SevenNet-l3i5 (machine-learned potential) run on rhombohedral Li₂Sn₂C₃ (space group R3m, rhombohedral) (remark: without LO-TO splitting) finished: highest zone-center phonon = 619 cm-1
MACE-MPA-0 (machine-learned potential) run on orthorhombic Pb₂TiSnO₆ (space group Pmm2, orthorhombic), +3.38% shear strain between [100] and [001] finished: energy relative to the unstrained cell = -0.511 meV/atom, shear stress = 0.981 GPa
LDA run on Ni (space group Fm-3m) finished: volume = 10.0 Å³/atom [experiment: volume 10.94 Å³/atom (293 K, diffraction)]
PET-OMAD-S (machine-learned potential) run on WZ GaAs, +3.6% uniaxial strain along [11-20] (remark: without LO-TO splitting) finished: highest zone-center phonon = 250 cm-1 [experiment: GaAs (P63mc): highest zone-centre phonon 267 cm⁻¹ (nanostructure, Raman scattering at room temperature)]